Calculated properties

Compound & Symmetry & Case & Theory & Remark & Highest-frequency Γ mode without LO–TO splitting [cm⁻¹] & experimental value \\
\hline
Sc$_{3}$InGa$_{2}$N$_{6}$ & P3m1, no. 156 & -2.4% biaxial strain in the (0001) plane & GGA-PBEsol & without LO-TO splitting & 688 & - \\
AgPdAl2 & Fm-3m & on the lattice of LiPdAl2 & revPBE & without LO-TO splitting & 282 & - \\
CoPtAl & P3m1, no. 156 & - & PET-OMat-S (machine-learned potential) & without LO-TO splitting & 347 & - \\
IrCo$_{3}$GeSi$_{3}$ & R3, no. 146 & - & GGA-PBEsol & without LO-TO splitting & 409 & - \\
L12 ScGa$_{3}$ & Pm$\bar{3}$m, no. 221 & - & PET-OMAD-S (machine-learned potential) & without LO-TO splitting & 246 & - \\
AlBN2 & P3m1 & +1.2% uniaxial strain along [0001] & GGA-PBE & without LO-TO splitting & 988 & - \\
alpha-NiS & P63/mmc & - & AM05 & without LO-TO splitting & 289 & NiS (R3m): highest zone-centre phonon = 370 cm⁻¹ (Raman) \\
Na$_{2}$CdGe & F$\bar{4}$3m, no. 216 & - & LDA & doubtful; without LO-TO splitting & 215 & - \\
zinc metatitanate (ZnTiO$_{3}$) & Pm$\bar{3}$m, no. 221 & at 8 GPa & GGA-PBEsol & without LO-TO splitting & 697 & - \\
Cs$_{2}$CuGaCl$_{6}$ & P$\bar{3}$m1, no. 164 & - & PET-OMAD-S (machine-learned potential) & without LO-TO splitting & 270 & - \\
TiSnS$_{4}$ & P$\bar{3}$m1, no. 164 & +2.4% biaxial strain in the (0001) plane & PET-MAD-S 1.6+D3(BJ) (machine-learned potential) & without LO-TO splitting & 368 & - \\
NaBaTiBiO6 & F-43m & - & GGA-PBE & without LO-TO splitting & 722 & - \\
Au$_{4}$OS & P$\bar{4}$3m, no. 215 & - & MACE-MPA-0 (machine-learned potential) & without LO-TO splitting & 387 & - \\
ScBN2 & P3m1 & on the lattice of AlBN2 & GGA-PBEsol & without LO-TO splitting & 1246 & - \\
hcp yttrium & - & -1.2% biaxial strain in the (0001) plane & PET-OMat-S (machine-learned potential) & without LO-TO splitting & 134 & - \\
titanium monosilicide (TiSi) & Cmmm, no. 65 & +3% biaxial strain in the (001) plane & GGA-PBE & without LO-TO splitting & 345 & - \\
indium mononitride (InN) & F$\bar{4}$3m, no. 216 & - & AM05+SOC & without LO-TO splitting & 448 & InN (F-43m): highest zone-centre phonon = 457 cm⁻¹ (film, Raman scattering) \\
TiAg & P4/nmm, no. 129 & - & GGA-PBEsol & without LO-TO splitting & 290 & - \\
HfPtS$_{4}$ & P2/m, no. 10 & -0.75% biaxial strain in the (100) plane & PBE+D3(BJ) & without LO-TO splitting & 350 & - \\
rock salt tantalum(IV) carbide & - & - & CHGNet 0.3.0 (machine-learned potential) & without LO-TO splitting & 235 & - \\
InGaP$_{2}$ & P3m1, no. 156 & +3% shear strain between [11-20] and [1-100] & CHGNet 0.3.0+D3(BJ) (machine-learned potential) & without LO-TO splitting & 306 & unstrained InGaP2 (alloy, F-43m): highest zone-centre phonon = 372 cm⁻¹ (infrared transmission) \\
Ba$_{2}$ZrSnO$_{6}$ & P4/mmm, no. 123 & - & rigid-ion Morse (force field) & without LO-TO splitting & 846 & - \\
InAl5As6 & Pmm2 & - & GFN1-xTB (tight binding) & without LO-TO splitting & 371 & - \\
WNb$_{2}$ & P$\bar{3}$m1, no. 164 & - & PET-OMat-S (machine-learned potential) & without LO-TO splitting & 206 & - \\
beta-moly disilicide & P6$_{2}$22, no. 180 & - & SevenNet-l3i5 (machine-learned potential) & without LO-TO splitting & 329 & MoSi2 (I4/mmm): highest zone-centre phonon = 440 cm⁻¹ (Raman scattering) \\
rock-salt SnTe & Fm-3m & - & GGA-PBEsol & doubtful; without LO-TO splitting & 27 & zone-centre TO phonon = 3.2 meV (rock salt, 4 K) \\
CdHgS$_{2}$ & P3m1, no. 156 & - & GGA-PBEsol & without LO-TO splitting & 290 & - \\
CsRb$_{3}$Cl$_{2}$Br$_{2}$ & I4/mmm, no. 139 & - & GGA-PBE & without LO-TO splitting & 109 & - \\
SiO2 & Fd-3m & +1.2% uniaxial strain along [111] & LDA & without LO-TO splitting & 1176 & unstrained SiO2 (rutile (stishovite), P42/mnm): highest zone-centre phonon = 967 cm⁻¹ (Raman scattering) \\
α-Zr & P63/mmc & -2.4% biaxial strain in the (0001) plane & LDA & without LO-TO splitting & 178 & - \\
Ta$_{2}$Rh & I4/mcm, no. 140 & - & BLYP & without LO-TO splitting & 312 & - \\
GeSiC$_{2}$ & R3m, no. 160 & on the lattice of SnSiC2 & GGA-PBEsol & without LO-TO splitting & 651 & - \\